compound  space group  case  theory  remark  result  experiment
PtSnSe  Pca21  at 600 K  r2SCAN meta-GGA  -  frequency at 50% cumulative lattice thermal conductivity for 100 nm grains 56 cm⁻¹; frequency at 90% cumulative lattice thermal conductivity for 100 nm grains 101 cm⁻¹  -
CuYBaS₃  Cmcm  temperature: 600 K  r2SCAN meta-GGA  -  median mean free path (MFP) of heat-conducting phonons 6.4 nm; median group velocity vg of the heat carriers 2.3 km s⁻¹; τ_median of heat-conducting phonons 3.6 ps  -
Y2CH2  P-3m1  -  r2SCAN meta-GGA  -  volume 14.0 Å³ per atom  volume 13.88 Å³/atom (diffraction)
V₂HfSrO₈  C2/m  -  r2SCAN meta-GGA  -  Fröhlich coupling constant α for electrons 4.22; electron-polaron binding energy Eb 227 meV; e⁻ polaron eff. mass 4.4 m0; Fröhlich α (holes) 5.89; mean longitudinal optical phonon energy 50 meV  -
Mn₂Ca₃Si₄O₁₄  C2/c  -  r²SCAN+U  -  average phonon frequency of the Ca atoms 197 cm⁻¹; average phonon frequency of the Mn atoms 283 cm⁻¹; average phonon frequency of the Si atoms 585 cm⁻¹; average phonon frequency of the O atoms 493 cm⁻¹  -
Au₃RbS₂  P3̄m1  -  r²SCAN+rVV10  -  constant-volume specific heat capacity at 298 K 0.190 J/g·K  -
delafossite platinum cobalt oxide  -  -  r²SCAN+U  -  sum of the elastic compliance constants s11 and s12 at 0 K 2.08 1/TPa; elastic compliance S13 at 0 K -0.43 1/TPa; elastic compliance S33 at 0 K 1.62 1/TPa  -
VBaO₃  P1  -  r²SCAN+U  without LO-TO splitting  ω_max(Γ) 712 cm⁻¹  -
NaLi3(NH2)4  I-4  electrons  HSE06 + SOC  -  Seebeck coefficient α for a doping density of 1e+18/cm³ at 300 K -419 uV/K; Seebeck coefficient α for a doping density of 1e+19/cm³ at 300 K -227 uV/K; Seebeck coefficient α for a doping density of 1e+20/cm³ at 300 K -76 uV/K  -
Pt₂YSi₂  P4/nmm  -  r2SCAN meta-GGA  -  averaged Y self-IFC 93 N/m; averaged Pt self-IFC 168 N/m; averaged Si self-IFC 166 N/m  -
alpha-tin difluoride  C2/c  -  r2SCAN meta-GGA  -  volume 17.6 Å³ per atom  volume 17.76 Å³/atom (diffraction)
Ni₄Ti₂HfSb₄  I4̄2m  p-type carriers  r²SCAN + SOC  The undoped crystal's own electrons and holes change the coefficient by 10 μV/K or more up to 10¹⁸ per cm³ at 600 K and up to 10¹⁹ at 900 K, and the second set's often at heavier doping and lower temperature too. Those values, of which some even have their sign reversed, hang on the gap, and on giving electrons and holes the same relaxation time. HSE06 gives these bands a gap of 0.88 eV  Seebeck coefficient α for a doping density of 1e+18/cm³ at 300 K 699 uV/K; Seebeck coefficient α for a doping density of 1e+19/cm³ at 300 K 501 uV/K; Seebeck coefficient α for a doping density of 1e+20/cm³ at 300 K 306 uV/K; Seebeck coefficient α for a doping density of 1e+21/cm³ at 300 K 128 uV/K  -
MnPb₈Si₆O₂₁  R3̄c  temperature: 300 K  r²SCAN+U  -  frequency at 50% cumulative lattice thermal conductivity for 100 nm grains 29 cm⁻¹; frequency at 90% cumulative lattice thermal conductivity for 100 nm grains 365 cm⁻¹  -
HgCu₂SiTe₃S  Cm  -  r²SCAN+rVV10  -  ΔE_hull 45 meV/atom; crystal binding energy relative to isolated atoms 3.25 eV/atom; density 6.34 g cm⁻³; formation energy per atom including spin-orbit coupling -0.195 eV/atom  -
Ca₂Si₅N₈  Cc  -  r2SCAN meta-GGA  -  static dielectric constant ε0 10.8  -
Rh₂Mn₂O₇  Fd3̄m  -  r²SCAN+U  has imaginary modes; may be too low, without LO-TO splitting  frequency of the highest phonon mode 772 cm⁻¹  -
copper(II) titanate  P1̄  -  r2SCAN meta-GGA  -  rms atomic displacement of copper per Cartesian direction at 298 K 0.078 Å; rms atomic displacement of titanium per Cartesian direction at 298 K 0.069 Å; rms atomic displacement of oxygen per Cartesian direction at 298 K 0.079 Å  -
ZnCd₂Se₃  Imm2  conduction electrons  HSE06 + SOC  -  Seebeck coefficient α for a doping density of 1e+18/cm³ at 300 K -226 uV/K; Seebeck coefficient α for a doping density of 1e+19/cm³ at 300 K -77 uV/K  -
YNbO4  P2/c  at 300 K  r2SCAN meta-GGA  -  κL,a 7.1 W/(m K); lattice thermal conductivity along [010] 5.5 W/(m K); κL along c 7.3 W/(m K)  -
Na3In(PO4)2  C2/m  holes  HSE06 + SOC  -  Seebeck coefficient α for a doping density of 1e+18/cm³ at 900 K 760 uV/K; Seebeck coefficient α for a doping density of 1e+19/cm³ at 900 K 561 uV/K; Seebeck coefficient α for a doping density of 1e+20/cm³ at 900 K 364 uV/K; Seebeck coefficient α for a doping density of 1e+21/cm³ at 900 K 176 uV/K  -
TiIn₃Sc₃S₈  R3̄m  -  r2SCAN meta-GGA  has imaginary modes  most negative phonon frequency -18 cm⁻¹  -
BiSbS3  Pnma  -  r²SCAN + SOC  The undoped crystal's own electrons and holes change the coefficient by 10 μV/K or more up to 10¹⁸ per cm³ at 900 K, and the second set's often at heavier doping and lower temperature too. Those values hang on the gap, and on giving electrons and holes the same relaxation time. r2SCAN usually makes a gap too narrow. HSE06 gives these bands a gap of 1.39 eV  intrinsic carrier density at 600 K 6.2e+15 per cm³; intrinsic carrier density at 900 K 3.8e+17 per cm³  -
ZrBaSi₂O₇  P2₁/c  -  r2SCAN meta-GGA  -  constant-volume specific heat capacity at 298 K 0.475 J/g·K  -
antiperovskite AlHo₃C  -  conduction electrons  r²SCAN + SOC  The undoped crystal's own electrons and holes change the coefficient by 10 μV/K or more up to 10²⁰ per cm³ at 300 K, up to 10²⁰ at 600 K and up to 10²¹ at 900 K, and the second set's often at heavier doping and lower temperature too. Those values hang on the overlap, and on giving electrons and holes the same relaxation time. r2SCAN can close a real gap. In the DFT code and without spin-orbit coupling, HSE06 gives these bands no gap  maximum PF/τ at 300 K 6.4 ×10¹⁰ W/(m K² s); maximum PF/τ at 600 K 17 ×10¹⁰ W/(m K² s); maximum PF/τ at 900 K 27 ×10¹⁰ W/(m K² s)  -